Calculated properties

trigonal Nb2C in P-3m1, No. 164, +1% equibiaxial strain in (0001) | MACE-MPA-0 (machine-learned potential) | frequency of the lowest Γ-point optical mode (negative values denote imaginary frequencies): 150.1 cm-1
monoclinic Cd2HgF6 in C2/m, No. 12 | GGA-PBEsol | E_form: -1.9 eV atom⁻¹
tetragonal Pb2OTe in P-4m2, No. 115 | LDA (VWN) | calculated E_gap: 0.0 eV
orthorhombic GaAlNSb in Pmm2, No. 25 | MACE-MPA-0 (machine-learned potential) (remark: doubtful: it relaxed to a cell whose proportions differ from the given one's by over 8%) | shear modulus (VRH average): 23.51 GPa | Young's modulus (Voigt–Reuss–Hill average): 64.19 GPa
wurtzite InP, uniaxial strain ∥ [0001]: +1% | GW (G0W0 from PBE) | calculated Eg^dir: 1.052 eV; vs experiment: InP (P63mc): band gap 1.42 eV (nanostructure, 300 K, photoluminescence)
HoAs in Fm-3m, -1.5% biaxial strain in the (110) plane | GGA-PBE (remark: not the ground state) | density of states N(E) averaged over approximately EF ± 0.2 eV: 8.443 states/eV per atom | average electron speed at the Fermi level: 0.304 10⁵ m/s | DOS spin polarization near EF: -97.33 % | largest single-site spin moment (m_max): 3.742 μ_B
rhombohedral GeScSbTe4 in R3m, No. 160 | PW91 (remark: doubtful) | density of states N(E) averaged over approximately EF ± 0.2 eV: 0.071 states/eV per atom
rhombohedral ReSSe in R3m, No. 160 | PBE+D3(BJ) | atomic volume: 18 Å³ per atom